First-principles data

Calculations on Na₂K₄TeO₆ in P2₁/c, No. 14 with r2SCAN+SOC yield a band gap Eg including spin-orbit coupling (r2SCAN) of 3.13 eV.
Calculations on C₅H₂N₄ in Pca2₁, No. 29 with r2SCAN+SOC yield a band gap Eg including spin-orbit coupling (r2SCAN) of 2.63 eV.
With r2SCAN+SOC, we obtain for CuK₂Br₂Cl in Cmcm, No. 63 a band gap Eg including spin-orbit coupling (r2SCAN) of 2.07 eV.
With r2SCAN+SOC, we obtain for CdSrCl₄ in I4₁/a, No. 88 a band gap Eg including spin-orbit coupling (r2SCAN) of 4.61 eV.
Experiment gives NaBr (Fm-3m) a band gap of 7.1 eV. With r2SCAN+SOC, we obtain for rock-salt sodium bromide a band gap Eg including spin-orbit coupling (r2SCAN) of 4.90 eV.
With r2SCAN+SOC, we obtain for KCs₂AsCl₆ in Fm3̄m, No. 225 a band gap Eg including spin-orbit coupling (r2SCAN) of 3.68 eV.
Calculations on NaFr₂AsBr₆ in Fm3̄m, No. 225 with r2SCAN+SOC yield a band gap Eg including spin-orbit coupling (r2SCAN) of 2.68 eV.
With r2SCAN+SOC, we obtain for Na2Ag2ThSe4 in C2/m a band gap Eg including spin-orbit coupling (r2SCAN) of 1.48 eV.
Calculations on MgZnTe2 in R3m with r2SCAN+SOC yield a band gap Eg including spin-orbit coupling (r2SCAN) of 1.65 eV.
Calculations on Ba2P2O7 in Pnma with r2SCAN+SOC yield a band gap Eg including spin-orbit coupling (r2SCAN) of 5.90 eV.
Calculations on ordered K₀.₅Li₀.₅AlCl₄ in R3̄, No. 148 with r2SCAN+SOC yield a band gap Eg including spin-orbit coupling (r2SCAN) of 6.30 eV.
With r2SCAN+SOC, we obtain for C2H4N8O6 in P-1 a band gap Eg including spin-orbit coupling (r2SCAN) of 3.20 eV.
As measured, BiOBr (P4/nmm) has a band gap of 2.87 eV. Calculations on tetragonal bismuth oxybromide in P4/nmm, No. 129 with r2SCAN+SOC yield a band gap Eg including spin-orbit coupling (r2SCAN) of 2.21 eV.
With r2SCAN+SOC, we obtain for Ag₃Y₂CsS₅ in Cmcm, No. 63 a band gap Eg including spin-orbit coupling (r2SCAN) of 2.01 eV.
With r2SCAN+SOC, we obtain for HfKS₂F in P2₁/m, No. 11 a band gap Eg including spin-orbit coupling (r2SCAN) of 2.18 eV.
With r2SCAN+SOC, we obtain for zirconium hydrogen phosphate in I4₁cd, No. 110 a band gap Eg including spin-orbit coupling (r2SCAN) of 5.21 eV.
Calculations on AuAsF₆ in Ia3̄, No. 206 with r2SCAN+SOC yield a band gap Eg including spin-orbit coupling (r2SCAN) of 0.60 eV.
With r2SCAN+SOC, we obtain for Nb₃TiO₆ in R3̄, No. 148 a band gap Eg including spin-orbit coupling (r2SCAN) of 0.72 eV.
With r2SCAN+SOC, we obtain for silver hexafluorophosphate in R3̄, No. 148 a band gap Eg including spin-orbit coupling (r2SCAN) of 3.91 eV.
Calculations on V₂BaCs₂O₇ in R3̄m, No. 166 with r2SCAN+SOC yield a band gap Eg including spin-orbit coupling (r2SCAN) of 3.90 eV.
With r2SCAN+SOC, we obtain for LaTlNa₂Br₆ in R3, No. 146 a band gap Eg including spin-orbit coupling (r2SCAN) of 3.65 eV.
Calculations on CdAg₃K₃Br₈ in R3̄m, No. 166 with r2SCAN+SOC yield a band gap Eg including spin-orbit coupling (r2SCAN) of 2.70 eV.
Calculations on LaTaO₆Te in P1̄, No. 2 with r2SCAN+SOC yield a band gap Eg including spin-orbit coupling (r2SCAN) of 3.89 eV.
Calculations on LaRb₃O₃ in Imma, No. 74 with r2SCAN+SOC yield a band gap Eg including spin-orbit coupling (r2SCAN) of 1.57 eV.